DFT results

Formula & Symmetry & Case & Theory & Remark & Result & observed \\
\hline
Ge₂HfSi₂Ti₃ & Pm & at a pressure of 6 GPa & PBEsol & - & volume 15.1 Å³ per atom & - \\
CdSSnTe & R3m & fixed PbCdSTe cell & PBE & - & lowest optical phonon at the zone centre (negative if imaginary) 50.89 cm⁻¹ & - \\
Ag₂GePbTe₄ & Ama2 & under biaxial strain of -2.4% in the (001) plane & r²SCAN & - & hole mass (harmonic mean over directions) 0.226 m_e; energy relative to the unstrained cell 5.809 meV/atom; mean in-plane stress, positive in tension -1.181 GPa & - \\
intermetallic Nb₃Zn & Pmm2 & - & PBE & - & calculated band gap 0.00 eV & - \\
macedonite (PTO) & - & under biaxial strain of +1% in the (110) plane & PBEsol & - & lowest optical phonon at the zone centre (negative if imaginary) 87.18 cm⁻¹; mean electronic relative permittivity 7.067; long-wavelength refractive index (mean over directions) 2.658 & unstrained PbTiO3 (P4mm): electronic permittivity 6.25, refractive index 2.668 (ceramic, at 633 nm) \\
intermetallic Na₃Hg₂ & P4/mbm & - & r²SCAN & - & calculated band gap 0.00 eV & - \\
Cd₂HgS₃ (cadmium mercury sulfide) & Imm2 & - & SevenNet-0 (machine-learned potential) & - & bulk modulus 49 GPa & - \\
ScAl₂N₃ (scandium aluminum nitride) & P3m1 & - & LDA & - & volume 11.4 Å³ per atom & - \\
hcp yttrium & P6₃/mmc & +1.5% uniaxial deformation along [112̄0] & PBEsol & - & volume 31.5 Å³ per atom & unstrained Y (P63/mmc): volume 33.79 Å³/atom (diffraction) \\
cubic HfO2 & Fm-3m & - & PBE & doubtful & mean distance to the nearest neighbour 2.206 Å; lattice constant a 5.096 Å; mean distance from the Hf site to its 8 nearest neighbours 2.206 Å & a = 5.12 Å (fluorite) \\
defect chalcopyrite Al₂CdTe₄ & - & - & PBE0 & - & calculated smallest direct gap 3.042 eV & - \\
KY₂CuS₄ (potassium yttrium copper sulfide) & Cmcm & under biaxial strain of +0.5% in the (001) plane & PBEsol & - & longest distance from K to its first shell of neighbours 3.199 Å; strain normal to the (001) plane -0.312 % & - \\